First-principles data

| compound | symmetry | system | observed | theory | remark | theoretical lowest direct band-gap energy E_dir [eV] |
|---|---|---|---|---|---|---|
| monoclinic Ag6I2STe | C2 | under uniaxial strain of -2.25% in the [001] direction, other dimensions fixed | - | PBE | - | 0.556 |
| LiNbO3-type MgO3Si | - | (0001) in-plane biaxial strain of +2.4%, no out-of-plane cell relaxation | unstrained MgO3Si (enstatite, Pbca): band gap 8.8 eV (300 K, normal-incidence specular reflectance) | PBE0@PBE | - | 6.980 |
| hexagonal La2SSe2 | P-6m2 | +2.4% biaxial strain parallel to (10-10) | - | GW (G0W0 from PBE) | - | 2.474 |
| trigonal S3Se5W4 | P3m1 | uniaxial strain ε = +2.25% along [0001] | - | HSE06@PBE | - | 1.429 |
| spinel CdGa2O4 | Fd-3m | +1% biaxial strain in the (001) plane | unstrained CdGa2O4 (Fd-3m): band gap 3.5 eV (powder, diffuse reflectance) | HSE06@PBE | - | 3.266 |
| monoclinic Cd4SSe3 | Cm | - | - | revPBE | - | 0.926 |
| InGa2N3 | P3m1 | - | - | PBE | - | 0.379 |
| monoclinic Al3Ga3In2N8 | Pm | -3% biaxial strain parallel to (001) | - | HSE06@PBE | - | 2.063 |
| tetragonal Al2As2InP | I-4m2 | under 2 GPa | - | r2SCAN | - | 1.762 |
| orthorhombic Al2As3Ga2Sb | Amm2 | under uniaxial strain of +1.5% in the [010] direction, other dimensions fixed | - | PBEsol | - | 0.214 |
| ScAlO3 | R3c | - | - | AM05 | - | 4.880 |
| LuAl3O6 | R3 | - | - | MS2 | - | 5.552 |
| GeBi2Te4 | R-3m | - | band gap 0.18 eV | HSE06 | - | 0.920 |
| orthorhombic Bi2O3 | Fdd2 | - | Bi2O3 (β, tetragonal, P-421c): band gap 2.58 eV | PBE0@PBE | - | 3.647 |
| cubic BaO3Sn | - | +1.5% biaxial strain parallel to (111) | unstrained BaO3Sn (Pm-3m): smallest direct gap 3.5 eV (single crystal, onset of direct absorption, approximate, ellipsometry) | WC | - | 0.864 |
| zincblende GaP | F-43m | - | smallest direct gap 2.78 eV (298 K, at zone centre) | GW (G0W0 from PBE) | - | 2.774 |
| rocksalt CaSe | Fm-3m | - | smallest direct gap 4.9 eV | PBE0@PBE | - | 4.839 |
| cubic Ag6AsO8P | P23 | under 8 GPa | - | SCAN | doubtful: the gap is so narrow that the bands may be crossed or inverted | 0.167 |
| In2Ga2Al3P7 | I-4m2 | - | - | LDA | - | 1.475 |
| orthorhombic GePbSSe | Pmc21 | -0.5% biaxial strain parallel to (010) | - | PW91 | - | 0.951 |
| In2AlSb3 | P3m1 | - | - | PBEsol | doubtful: the gap is so narrow that the bands may be crossed or inverted | 0.123 |
| ilmenite-type LiNbO3 | R-3 | - | LiNbO3 (R3c): smallest direct gap 4.12 eV (optical absorption) | r2SCAN | - | 4.542 |
| rhombohedral BrKO3 | R3m | under +3% shear between [0001] and [11-20] | - | rVV10 | - | 3.529 |
| monoclinic AsGa4P2Sb | Cm | - | - | PBEsol | - | 0.223 |